Formula	Space group	System	Method	Remark	Volume [Å³ per atom]	observed
L12 tantalum trialuminide	-	-	DFT-HSE06	-	15.7	TaAl3 (I4/mmm): volume = 15.75 Å³/atom (293 K, diffraction)
La1 Se1 Sn1 Y1	R3m	-	DFT (LDA)	-	27.6	-
Ag4SnSb	P4/mmm	+0.5% biaxial strain in the (110) plane	DFT (LDA)	-	18.9	-
FeB-type TiSi	Pnma	+1% biaxial strain in the (001) plane	BEEF-vdW	-	15.0	-
Bi2 Ga4 P1 Sb1	I-4	-	MACE-MPA-0 (machine-learned potential)	-	28.4	-
inverse perovskite Ca₃SnO	-	-	DFT-r2SCAN	-	22.4	volume = 22.59 Å³/atom (diffraction)
TaAuPtNi	I-4m2	-	DFT-r2SCAN	-	14.9	-
Al1 Cu1 Mg1	Imma	at 5 gigapascals	vdW-DF2	-	15.6	-
Al2 Ga1 N4 Y1	Cm	-	DFT-PBEsol	-	12.4	-
Ga2SeTe2	Imm2	at 4 GPa	PET-MAD-S 1.6 (machine-learned potential)	-	26.8	-
As1 Au1 Cs1 Rb1	Ama2	-	DFT-r2SCAN	-	35.2	-
C1 N2 Ti6 Zr3	C2/m	+1.6% (001) biaxial strain	DFT-r2SCAN	-	15.7	-
Cl5 Na2 Sc1	P4/mmm	-	WC	-	28.8	-
Li1 N1 O1 Ti1	Pmmn	-	DFT-r2SCAN	-	9.1	-
B4 Hf1 Ni4 Zr1	Cmmm	-	DFT-PBEsol	-	10.1	-
Al4BNP4	R3m	-	HISS	-	16.3	-
Br3 H2	Fdd2	-	rVV10	-	23.1	-
ordered CaS₀.₂Se₀.₈	Immm	-	DFT-PBEsol	-	24.7	-
AuCu7	Fm-3m	-	AM05	-	12.2	-
Ga1 Ir1 La2 Sb1	P4/mmm	-	r2SCAN+rVV10	-	28.9	-
RhO2F6	P-1	at 2 GPa	HSE06+D3(BJ)	doubtful: the cell isn't fully relaxed	12.4	RhO2F6 (P-1) at ambient pressure: volume = 12.90 Å³/atom (diffraction)
As1 Ga6 N2 P3	P3m1	-	DFT-PBEsol	-	17.5	-
Bi1 Lu2 O8 P1	C2	-	DFT-r2SCAN	-	11.8	-
Cd2 O1 Te1	Pnma	-	DFT-PBEsol	-	22.2	-
Al6 As1 P2 Sb3	P3m1	+1.5% (11-20) biaxial strain	PET-OMAD-S (machine-learned potential)	-	25.4	-
Cu3 Zn1	P-6m2	-	DFT-r2SCAN	-	12.0	-
Ag2HgSnS4	I-42m	-	DFT-HSE06	-	24.9	-
VRh	Cmmm	+4.5% biaxial strain in the (100) plane	DFT-r2SCAN	-	14.1	unstrained VRh (P4/mmm): volume = 13.58 Å³/atom (diffraction)
LaLi4Ag2	I4/mmm	-	PET-OMAD-S (machine-learned potential)	-	19.1	-
Ga1 S1 Se1 Tl1	C2/m	-	r2SCAN+rVV10	-	24.6	-
Al1 Cs1 S1 Se1	Ama2	-0.5% [001] uniaxial strain	MACE-MPA-0 (machine-learned potential)	-	36.9	-
TiMoInC	P-6m2	-	DFT-HSE06	-	14.5	-